Within GGA-PBEsol, the (010) Ga2AlInP4 surface (space group Cm) (thickness t = 7.9 Å) is found to have an ionization energy of 5.6 eV.
Within LDA, the (11-20) wurtzite AgBr surface (space group P63mc) (thickness t = 17.4 Å) is found to have an ionization energy of 6.3 eV. As measured, AgBr (Fm-3m) has an ionisation energy of 6 eV (photoemission threshold).
Within GGA-PBEsol, the (111) surface of Ca2Si (space group Fm-3m) (12.4 Å film) is found to have an ionization energy of 2.9 eV.
Within r²SCAN, the (100) surface of In2AlP2As (space group Imm2) (8.3 Å film) is found to have an ionization energy of 5.6 eV.
Within GGA-PBEsol, the (0001) ilmenite SnMgO3 surface (thickness t = 4.7 Å) is found to have an ionization energy of 5.6 eV.
Within r²SCAN+rVV10, a freestanding sheet of MoWSTe3 (space group Cm) (1-layer-thick film) (remark: doubtful) is found to have an ionization energy of 5.3 eV.
the (100) SiO2 surface (space group P21) (thickness t = 13.0 Å) was studied in r²SCAN, where its ionization energy equals 7.2 eV. Experiment gives SiO2 (amorphous) an ionisation energy of 9.4 eV.
Within LDA, the (11-20) ScH2Cl surface (space group P6/mmm) (thickness t = 7.1 Å) is found to have an ionization energy of 5.3 eV.
Within HSE06@PBE, the (001) TaAlO4 surface (space group P2/c) (thickness t = 9.8 Å) is found to have an ionization energy of 8.0 eV.
the (010) RbBSe3 surface (space group P21/c) (thickness t = 6.1 Å) was studied in GGA-PBE, where its ionization energy equals 3.8 eV.
the (010) ordered Hf0.5Ti0.5O2 surface (space group P21/c) (thickness t = 9.5 Å) was studied in LDA, where its ionization energy equals 7.9 eV.
Within WC, a freestanding sheet of Mo3Se5S (remark: doubtful) is found to have an ionization energy of 5.6 eV.
the (11-20) anti-CdCl2-type Cs2O surface (space group R-3m) (thickness t = 14.4 Å) was studied in GGA-PBEsol, where its ionization energy equals 2.2 eV.
Within PBE+D3, the (010) surface of monoclinic KO3Cl (space group P21/m) (14.0 Å film) is found to have an ionization energy of 6.8 eV.
Within r²SCAN, a freestanding sheet of 2H-WS2 (space group P63/mmc) (N = 3 layers) is found to have an ionization energy of 5.4 eV. As measured, WS2 (R3m) has an ionisation energy of 5.74 eV (film, 1 layer).
the (11-20) YNaAsBr surface (space group R3m) (thickness t = 4.1 Å) was studied in LDA, where its ionization energy equals 4.5 eV.